{"formula": "Sc2InN3", "sg": "Immm", "case": "-1.2% [100] uniaxial strain", "xc": "AM05", "calculated bandgap energy [eV]": 1.06}
{"formula": "AlHO2", "case": "freestanding sheet", "xc": "HSEsol", "calculated bandgap energy [eV]": 5.02}
{"formula": "Ce2SnO6", "sg": "P-3m1", "xc": "DFT-LDA", "calculated bandgap energy [eV]": 1.52}
{"formula": "YAl2", "sg": "Fd-3m", "xc": "WC", "calculated bandgap energy [eV]": 0.00, "measured": "band gap = 0 eV (a metal, no gap)"}
{"formula": "ZrSn2GeSi2N8", "sg": "Pm", "xc": "HSE", "calculated bandgap energy [eV]": 2.64}
{"formula": "SnAsSe3", "case": "sheet", "xc": "GGA-PBE", "calculated bandgap energy [eV]": 0.67}
{"formula": "zinc-blende GaAs", "sg": "F-43m", "case": "+1.5% biaxial strain in (110), no Poisson relaxation", "xc": "PBEsol+D3(BJ)", "calculated bandgap energy [eV]": 0.33, "measured": "unstrained GaAs (F-43m): band gap = 1.43 eV (bulk)"}
{"formula": "Al6PAs3Sb2", "sg": "P3m1", "xc": "HSE06@PBE", "calculated bandgap energy [eV]": 1.01}
{"formula": "Cs2SrV4O12", "sg": "P4/mmm", "xc": "PBE0", "calculated bandgap energy [eV]": 4.88}
{"formula": "KCu4Se3", "sg": "P4/mmm", "case": "+2.4% uniaxial strain along [100]", "xc": "r2SCAN+D3(BJ)", "calculated bandgap energy [eV]": 0.00, "measured": "unstrained KCu4Se3 (P4/mmm): band gap = 0 eV (metallic, no gap)"}
{"formula": "CdSnAs2", "sg": "P-4m2", "xc": "PBE+D3(BJ)", "calculated bandgap energy [eV]": 0.00, "measured": "CdSnAs2 (chalcopyrite, I-42d): band gap = 0.26 eV (0 K)"}
{"formula": "ScCu2GaO4", "sg": "P-3m1", "case": "at 12 GPa", "xc": "GW (G₀W₀@PBE)", "calculated bandgap energy [eV]": 2.57}